DFT results

Crystal; Symmetry; Case; Theory; Remark; Result; observed
ordered TiPtGe0.5Si0.5; Pmn2_1, no. 31; -0.5% uniaxial strain along [010]; r2SCAN meta-GGA; doubtful: the average over energy may be far from the value at the Fermi level itself, and can even change the other way; DOS within ~0.4 eV of EF 0.389 states/eV per atom; -
ordered PtS1.5Se0.5; P3m1, no. 156; on the lattice of Sn2S3Se; PBE+D3(BJ); -; "mean distance to the closest neighbouring atom 2.448 Å; avg. NN distance at the Pt site (6 neighbors) 2.453 Å"; -
Al3BiAs2O12; C2, no. 5; -; DFT (PBEsol); doubtful; harmonic average of the effective mass of holes over crystal directions 6.583 m₀; -
RbYCr2O6; P4/mmm; spins alternating (110) planes; DFT (PBE); -; "volumetric mass density 5.545 g cm⁻³; mean distance to the closest neighbouring atom 2.051 Å"; -
ordered In0.75Ga0.25Se; P3m1, no. 156; +2% uniaxial strain along [11-20]; HSE06@PBE; -; calculated E_gap 0.83 eV; -
SrAg2As2; P4/nmm, no. 129; -; SCAN; doubtful: it includes the strain energy of another functional's geometry; enthalpy of formation -0.51 eV atom⁻¹; -
Ga2AlBP4; P3m1, no. 156; -; DFT (PBEsol); -; electron effective mass m* 0.23 m₀; -
NbSi3C2Ge2; Cmm2, no. 35; -; PET-OMAD-S (machine-learned potential); without LO-TO splitting; highest-frequency Γ mode without LO–TO splitting 754 cm^-1; -
CoNi4Cu5; P-6m2, no. 187; -2.25% biaxial strain in the (0001) plane; DFT (PBEsol); doubtful; average volume per atom 10.4 Å³/atom; -
ordered Hf0.25Ti0.75Si; Pm, no. 6; Pm order with 40% unlike pairs; r2SCAN meta-GGA; -; "volumetric mass density 5.880 g cm⁻³; mean distance to the closest neighbouring atom 2.500 Å"; -
TaGe2; Pnma; on the lattice of MoGe2; DFT-LDA; -; DOS within ~0.4 eV of EF 0.462 states/eV per atom; -
TiSiO4; C2/m, no. 12; +3% uniaxial strain along [010], other dimensions held; DFT (PBEsol); -; "harmonic average of the effective mass of holes over crystal directions 2.044 m₀; strain energy per atom 9.486 meV atom⁻¹; σ_uniaxial (tensile > 0) 10.30 GPa"; -
ordered Mg0.5Zn0.5S0.5Se0.5; P3m1, no. 156; -; LAK; -; enthalpy of formation -1.23 eV atom⁻¹; -
wurtzite CdSe; -; +2.4% biaxial strain in the (0001) plane; PBE+D3(BJ); -; average volume per atom 29.1 Å³/atom; unstrained CdSe (P63mc): volume 28.05 Å³/atom (diffraction)
antiperovskite Sc3SnC; -; -; PET-MAD-S 1.6 (machine-learned potential); -; "arithmetic mean of the Voigt and Reuss shear moduli 75.30 GPa; isotropic Young's modulus in the Voigt–Reuss–Hill (VRH) scheme 178.7 GPa; elastic stiffness coefficient c11 208.1 GPa; elastic stiffness coefficient c12 38.34 GPa; elastic stiffness coefficient c44 69.50 GPa; Poisson's ratio (Voigt–Reuss–Hill average) 0.186"; -
YSc4N5; C2/m; +2% biaxial strain in the (001) plane; rev-vdW-DF2; -; calculated E_gap 0.00 eV; -